PBE+D3(BJ) predicts that 1T-hafnium diselenide [P-3m1] has a shear modulus (VRH average) of 26.90 GPa, a VRH Young's modulus of 64.71 GPa, a C11 of 119.2 GPa, a C12 of 23.01 GPa, a C13 of 8.66 GPa and a C33 of 45.99 GPa.
optB88-vdW gives W4Se5Te3 [P3m1] a shear modulus (VRH average) of 29.66 GPa, a VRH Young's modulus of 72.71 GPa, a C11 of 158.0 GPa and a C12 of 34.72 GPa.
SevenNet-l3i5 (machine-learned potential) gives Co5PdNi4 [P3m1] a shear modulus (VRH average) of 76.14 GPa, a VRH Young's modulus of 202.7 GPa, a C11 of 323.4 GPa, a C12 of 180.4 GPa, a C13 of 105.2 GPa and a C33 of 373.3 GPa.
MACE-MPA-0+D3(BJ) (machine-learned potential) gives TiNiSi [F-43m] a shear modulus (VRH average) of 75.45 GPa, a VRH Young's modulus of 195.6 GPa, a C11 of 243.0 GPa, a C12 of 118.3 GPa and a C44 of 85.72 GPa.
SevenNet-0 (machine-learned potential) predicts that CoCuAl2 [P4/mmm] has a shear modulus (VRH average) of 35.03 GPa, a VRH Young's modulus of 96.24 GPa, a C11 of 169.6 GPa, a C12 of 114.4 GPa, a C13 of 111.1 GPa and a C33 of 139.7 GPa.
GGA-PBE predicts that InAlO3 [C2/m] has a shear modulus (VRH average) of 64.80 GPa, a VRH Young's modulus of 168.7 GPa, a polycrystalline Poisson's ratio ν (Hill average) of 0.301, a longitudinal sound velocity vl (polycrystalline) of 6.642 km s⁻¹, a transverse sound velocity vt of the polycrystalline aggregate of 3.542 km s⁻¹ and a Debye temperature from elastic constants of 511.7 K.
MACE-MPA-0 (machine-learned potential) predicts that Cu2PdSn [P21/m] has a shear modulus (VRH average) of 30.59 GPa, a VRH Young's modulus of 84.25 GPa, a polycrystalline Poisson's ratio ν (Hill average) of 0.377, a longitudinal sound velocity vl (polycrystalline) of 4.007 km s⁻¹, a transverse sound velocity vt of the polycrystalline aggregate of 1.780 km s⁻¹ and a Debye temperature from elastic constants of 241.7 K.
r²SCAN gives In4P3N [P-43m] a shear modulus (VRH average) of 35.77 GPa, a VRH Young's modulus of 93.33 GPa, a mixing energy relative to InP and InN in the F-43m structure of 105.8 meV/atom, a polycrystalline Poisson's ratio ν (Hill average) of 0.304, an empirical Vickers hardness estimate of 5.402 GPa and a longitudinal sound velocity vl (polycrystalline) of 4.976 km s⁻¹.
EAM (force field) gives Co4Pt3Pd [Cmmm] a shear modulus (VRH average) of 66.41 GPa, a VRH Young's modulus of 181.6 GPa and a polycrystalline Poisson's ratio ν (Hill average) of 0.367.
PET-OMAD-S+D3(BJ) (machine-learned potential) predicts that Sb8SeSTe10 [P-1] has a shear modulus (VRH average) of 22.42 GPa, a VRH Young's modulus of 58.43 GPa, a highest phonon frequency at q = 0 for the cell used in the calculation of 172.9 cm-1, a mixing energy relative to Sb4SeTe5 and Sb4STe5 in the C2/m structure of 0.479 meV/atom and a polycrystalline Poisson's ratio ν (Hill average) of 0.303.
PET-MAD-S 1.6 (machine-learned potential) gives Zn5Se2Te3 [R3m] a shear modulus (VRH average) of 26.72 GPa, a VRH Young's modulus of 68.34 GPa, a C11 of 91.47 GPa, a C12 of 33.18 GPa, a C13 of 28.24 GPa and a C33 of 100.9 GPa.
GGA-PBEsol gives ilmenite cadmium metastannate [R-3] a shear modulus (VRH average) of 43.27 GPa, a VRH Young's modulus of 117.0 GPa, a C11 of 241.9 GPa, a C12 of 122.4 GPa, a C13 of 84.45 GPa and a C33 of 161.2 GPa.
MEAM (force field) predicts that Ti3Co [Pm-3m] (remark: doubtful: the cell is unstable against strain in DFT) has a shear modulus (VRH average) of 61.28 GPa, a VRH Young's modulus of 159.4 GPa, a polycrystalline Poisson's ratio ν (Hill average) of 0.300, a longitudinal sound velocity vl (polycrystalline) of 6.165 km s⁻¹, a transverse sound velocity vt of the polycrystalline aggregate of 3.293 km s⁻¹ and a Debye temperature from elastic constants of 445.3 K.
PET-MAD-S 1.6 (machine-learned potential) predicts that PdAuPb8 [C222] has a shear modulus (VRH average) of 10.01 GPa, a VRH Young's modulus of 27.79 GPa, a highest phonon frequency at q = 0 for the cell used in the calculation of 122.0 cm-1, a polycrystalline Poisson's ratio ν (Hill average) of 0.388, a longitudinal sound velocity vl (polycrystalline) of 2.202 km s⁻¹ and a transverse sound velocity vt of the polycrystalline aggregate of 0.942 km s⁻¹.
GGA-PBEsol gives zinc-blende gallium nitride [F-43m] a shear modulus (VRH average) of 106.4 GPa, a VRH Young's modulus of 268.5 GPa, a C11 of 270.1 GPa, a C12 of 146.8 GPa, a C44 of 153.3 GPa and a polycrystalline Poisson's ratio ν (Hill average) of 0.262. Experimentally, GaN (F-43m) has a C11 of 285 GPa (4.7 K, picosecond acoustics). Experimentally, GaN (F-43m) has a Young's modulus of 293 GPa (film, Berkovich nanoindentation), a C12 of 149 GPa (film, 515 nm, 295 K, surface Brillouin scattering) and a C44 of 157.7 GPa (film, 515 nm, 295 K, surface Brillouin scattering). Experimentally, GaN (P63mc) has a Poisson's ratio of 0.183 (298 K). Experimentally, GaN (wurtzite, P63mc) has a shear modulus of 121 GPa (single crystal, indentation).
MACE-MPA-0 (machine-learned potential) predicts that Cd2TiSnO6 [R3] has a shear modulus (VRH average) of 39.30 GPa, a VRH Young's modulus of 107.5 GPa, a highest phonon frequency at q = 0 for the cell used in the calculation of 621.2 cm-1, a mixing energy relative to CdSnO3 and CdTiO3 in the R-3 structure of 29.11 meV/atom, a polycrystalline Poisson's ratio ν (Hill average) of 0.367 and a longitudinal sound velocity vl (polycrystalline) of 5.469 km s⁻¹.
PET-OMat-S (machine-learned potential) gives CoRhAg2Cu4 [P4/nmm] a shear modulus (VRH average) of 39.49 GPa, a VRH Young's modulus of 107.9 GPa, a C11 of 185.8 GPa, a C12 of 93.42 GPa, a C13 of 127.1 GPa and a C33 of 144.0 GPa.
PET-MAD-S 1.6 (machine-learned potential) predicts that Mg3S2Te [P31m] has a shear modulus (VRH average) of 17.61 GPa, a VRH Young's modulus of 47.15 GPa, a C11 of 75.13 GPa, a C12 of 38.56 GPa, a C13 of 34.02 GPa and a C33 of 75.09 GPa.
PW91 gives zinc-blende SiGe a shear modulus (VRH average) of 55.78 GPa, a VRH Young's modulus of 134.1 GPa, an enthalpy of mixing ΔH_mix with respect to pure Fd-3m silicon and Fd-3m germanium of 32.72 meV/atom, a polycrystalline Poisson's ratio ν (Hill average) of 0.202, a longitudinal sound velocity vl (polycrystalline) of 6.274 km s⁻¹ and a transverse sound velocity vt of the polycrystalline aggregate of 3.835 km s⁻¹.
GGA-PBE gives GaF3 [R-3c] a shear modulus (VRH average) of 42.66 GPa, a VRH Young's modulus of 91.82 GPa, a C11 of 80.95 GPa, a C12 of -18.08 GPa, a C13 of 30.49 GPa and a C33 of 119.6 GPa.
PET-OMat-S (machine-learned potential) gives HfNb2CN2 [Immm] a shear modulus (VRH average) of 116.3 GPa and a VRH Young's modulus of 304.1 GPa.
PET-OMAD-S (machine-learned potential) gives PdAuCuSn2 [P3m1] a shear modulus (VRH average) of 18.16 GPa, a VRH Young's modulus of 51.48 GPa, a C11 of 130.8 GPa, a C12 of 103.7 GPa, a C13 of 75.21 GPa and a C33 of 169.0 GPa.
SevenNet-l3i5 (machine-learned potential) gives IrCo4 [C2/m] a shear modulus (VRH average) of 104.8 GPa, a VRH Young's modulus of 268.4 GPa, a polycrystalline Poisson's ratio ν (Hill average) of 0.281, a longitudinal sound velocity vl (polycrystalline) of 5.312 km s⁻¹, a transverse sound velocity vt of the polycrystalline aggregate of 2.934 km s⁻¹ and a Debye temperature from elastic constants of 429.0 K.
MACE-MPA-0 (machine-learned potential) predicts that Sn3Si11C2 [Cm] has a shear modulus (VRH average) of 28.38 GPa, a VRH Young's modulus of 74.41 GPa and a highest phonon frequency at q = 0 for the cell used in the calculation of 585.9 cm-1.